When CdPbSnSe₃ in P3m1, #156 is calculated with BLYP, the formation enthalpy is -0.56 eV atom⁻¹.

We ran DFT (PBEsol) on Sc4C3 in R-3m and found that its formation enthalpy is -0.35 eV atom⁻¹.

When TaTiC₂ in P4/mmm, #123 is calculated with WC, the formation enthalpy is -0.87 eV atom⁻¹.

When TiAg in P4/nmm, #129 is calculated with PET-OMat-S (machine-learned potential), the formation enthalpy is -0.05 eV atom⁻¹. As measured, it has a formation enthalpy of -3.199 kJ/mol (powder, direct synthesis calorimetry).

We ran DFT (r2SCAN) on PtCu in P6̄m2, #187 and found that its formation enthalpy is -0.16 eV atom⁻¹.

When Ba3Al3SiGe2H3 in R3 is calculated with PBE+D3(BJ) (remark: doubtful: it includes the strain energy of another functional's geometry), the formation enthalpy is -0.53 eV atom⁻¹.

We ran MACE-MPA-0 (machine-learned potential) on CaGe₂ in I4/mmm, #139 and found that its formation enthalpy is -0.20 eV atom⁻¹.

We ran DFT (PBE) on PtCoNiAl₃ in P4mm, #99 and found that its formation enthalpy is -0.69 eV atom⁻¹.

We ran PET-OMAD-S (machine-learned potential) on Sc2TiB6 in R-3m and found that its formation enthalpy is -0.97 eV atom⁻¹.

When Pt₂Cu₃ in P3̄m1, #164 is calculated with SevenNet-0 (machine-learned potential), the formation enthalpy is 0.09 eV atom⁻¹.

When TiP₂ in P6/mmm, #191 is calculated with DFT (r2SCAN), the formation enthalpy is -0.05 eV atom⁻¹.

When KInS₂ in R3̄m, #166 is calculated with DFT (PBEsol), the formation enthalpy is -0.95 eV atom⁻¹.

When Zr₃WN₄ in Pm3̄m, #221 is calculated with LAK (remark: doubtful: it includes the strain energy of another functional's geometry), the formation enthalpy is -1.26 eV atom⁻¹.

When Ta₃Sn in Pm3̄n, #223 is calculated with DFT (PBEsol), the formation enthalpy is -0.08 eV atom⁻¹.

When Ti₂NbRu₃ in P4/mmm, #123 is calculated with DFT (PBEsol), the formation enthalpy is -0.57 eV atom⁻¹.

We ran LAK on NbMo in Pm3̄m, #221 and found that its formation enthalpy is -0.10 eV atom⁻¹.